Simulation summary

- BaCaMgAs$_{2}$ (space group Cmc2$_{1}$, orthorhombic): r²SCAN+rVV10 heat of formation -1.32 eV/atom
- (113) Pt$_{5}$InSi surface (space group P4/mmm, tetragonal): DFT (PBEsol) vacuum work function 5.09 eV
- cubic BAs (space group F-43m), (211) surface: DFT (PBEsol) (remark: may be polar) surface energy σ 1.91 J m-2
- sylvite (KCl): DFT (r2SCAN) cell volume per atom 31.1 A^3/atom; vs experimental value: volume 31.08 Å³/atom (298 K, diffraction)
- LiRhO2 (space group Fd-3m): hybrid DFT (HSE06) magnetic moment 0.00 Bohr magnetons per atom
- Sc$_{4}$SiS$_{3}$ (space group I4/mmm, tetragonal): the RPA on the bulk modulus (on r²SCAN's orbitals) B$_{RPA}$ 98.7 GPa
- barite (BaSO$_{4}$): hybrid DFT (HSE06) calculated lowest direct bandgap 8.17 eV
- Cr$_{3}$AlC$_{2}$ (space group P6$_{3}$/mmc, hexagonal): DFT (r2SCAN) magnetic moment 0.39 Bohr magnetons per atom
- monoclinic RuLaCa2O6 (space group Pc): r²SCAN+rVV10 heat of formation -2.77 eV/atom
- LiLaNi (space group Pnma), (010) surface, no spin: DFT (r2SCAN) (remark: perhaps lowered by a distortion) surface energy σ 0.78 J m-2
- Ba$_{2}$La$_{2}$Cu$_{2}$Ti$_{2}$O$_{11}$ (space group P4/mmm, tetragonal): r²SCAN+U bulk elastic modulus 148 GPa
- Y3In5O12 (space group Ia-3d): DFT (r2SCAN) ρ$_{calc}$ 6.24 g/cm³, formation energy with respect to competing phases 105 meV atom⁻¹, cohesive energy per atom 5.43 eV/atom
- Cd2Si2SbP3 (space group C2): DFT (r2SCAN) bulk elastic modulus 72 GPa
- La$_{3}$GeI$_{3}$ (space group I4$_{1}$32, cubic): r²SCAN+rVV10 magnetic moment 0.00 Bohr magnetons per atom
- sulvanite Cu$_{3}$NbS$_{4}$, temperature: 300, doping: 20: r²SCAN with spin-orbit coupling conductivity effective mass at an electron concentration of 10²⁰ cm⁻³ and 300 K 1.28 m_0, n-type PF_max (300 K, τ = 10 fs) 14.2 μW/(cm K²), n-type PF_max (best axis, 300 K, τ = 10 fs) 14.2 μW/(cm K²), inertial (conductivity) effective mass at 300 K with 10²⁰ holes/cm³ 1.10 m_0, maximum p-type power factor at 300 K (τ = 10 fs) 13.8 μW/(cm K²), peak thermoelectric power factor (PF) for holes along the most favourable axis at 300 K with a constant relaxation time of 10 fs 13.8 μW/(cm K²)
- SrNiH$_{3}$ (space group Pm$\bar{3}$m, cubic): DFT (r2SCAN) magnetic moment 0.00 Bohr magnetons per atom
- KMgH3 (space group Pm-3m): DFT (r2SCAN) heat of formation -0.36 eV/atom
- K2BH4 (space group P21/m): DFT (r2SCAN) first-stage gravimetric H$_{2}$ release capacity 3.97 %
- Hf$_{2}$Ta$_{2}$C$_{3}$ (space group C2/m, monoclinic): DFT (r2SCAN) magnetic moment 0.00 Bohr magnetons per atom
- ZnSnF6 (space group Fm-3m): DFT (r2SCAN) bulk elastic modulus 92 GPa
- YCuAl (space group P-62m): derived from the RPA on the volume (on r²SCAN's orbitals) RPA mass density 5.27 g/cm³
- Ga-1212 (Sr$_{2}$YCu$_{2}$GaO$_{7}$), double counting: fixed, bands: pbesol, kelvin: 600: PBEsol+DMFT at 600 K with a fixed double counting DMFT magnetic-ion character of the band-edge states (lesser of the two edge values, 0 if there is no gap or a broad band defines it) 0.00 %
- CaZrN$_{2}$ (space group I4$_{1}$/amd, tetragonal): DFT (r2SCAN) heat of formation -1.68 eV/atom
- Li$_{2}$HfTeO$_{6}$ (space group R3, rhombohedral): DFT (r2SCAN) magnetic moment 0.00 Bohr magnetons per atom
- Cd$_{2}$ZnTe$_{2}$Se (space group Cmc2$_{1}$, orthorhombic): HSE06+D3 calculated lowest direct bandgap 1.85 eV, calculated band gap with SOC 1.62 eV, ρ$_{calc}$ 5.90 g/cm³, formation energy with respect to competing phases 29 meV atom⁻¹
- (101) Sn$_{5}$Se$_{6}$ surface (space group C2/m, monoclinic): r²SCAN+rVV10 surface energy σ 0.33 J m-2
- CrO(PO$_{4}$) (space group Pnma, orthorhombic): HSE06+D3 calculated band gap 3.40 eV
- HoNiAl2 (space group Cmcm): DFT (r2SCAN) heat of formation -0.69 eV/atom
- (10$\bar{1}$2) Ni$_{2}$Mo$_{3}$O$_{8}$ surface (space group P6$_{3}$mc, hexagonal): r²SCAN+U surface energy σ 1.35 J m-2
- arsenolite (As$_{4}$O$_{6}$) (space group Fd$\bar{3}$m, cubic): DFT (r2SCAN) cell volume per atom 17.6 A^3/atom; vs experimental value: volume 16.98 Å³/atom (diffraction)
- V$_{2}$F$_{7}$ (space group C2/c, monoclinic): r²SCAN+U bulk elastic modulus 27 GPa
- NbFeAl (space group Amm2, orthorhombic): DFT (r2SCAN) ρ$_{calc}$ 6.70 g/cm³, formation energy with respect to competing phases 3 meV atom⁻¹, cohesive energy per atom 5.20 eV/atom, N(E$_{F}$) 0.57 per eV per atom